Calculated properties

| Crystal | Space group | Theory | Result | expt. |
|---|---|---|---|---|
| ilmenite NaBiO3 | R-3 | DFT-PBE | average volume per atom 15.1 Å^3/atom | volume 14.30 Å³/atom (diffraction) |
| C₂CeMo | Pnma, orthorhombic | DFT-r2SCAN | mass density 7.99 g/cm³; formation energy with respect to competing phases -19 meV/atom; E_coh 6.54 eV/atom; N(EF) 0.40 per eV per atom | - |
| CuI₂Na₄O₂ | Ibam, orthorhombic | DFT-r2SCAN | mass density 3.42 g/cm³; E_coh 3.11 eV/atom | - |
| Cr₄H₃O₈ | Pm, monoclinic | r2SCAN+U | maximum atomic magnetic moment μ_max 2.41 μ_B; Js 1.05 T; spin polarization ratio at the Fermi energy (absolute value) 100 %; FM stabilisation energy against the most favourable competing order 6.6 meV per magnetic atom | - |
| MnNb₃O₆ | Immm, orthorhombic | DFT-PBE | maximum atomic magnetic moment μ_max 4.12 μ_B; Js 0.00 T; spin polarization ratio at the Fermi energy (absolute value) 0.0 %; FM stabilisation energy against the most favourable competing order -17 meV per magnetic atom | - |
| AgLuSe₂ | P2₁2₁2₁, orthorhombic | DFT-r2SCAN | average volume per atom 23.9 Å^3/atom | - |
| BNb₂Si₂Ta₃ | Fmmm, orthorhombic | DFT-PBE | magnetic moment 0.00 Bohr magnetons per atom | - |
| CsCl-type strontium oxide | - | DFT-r2SCAN | enthalpy of formation -2.60 eV/atom | SrO (NaCl type, Fm-3m): formation enthalpy -592 kJ/mol (298 K) |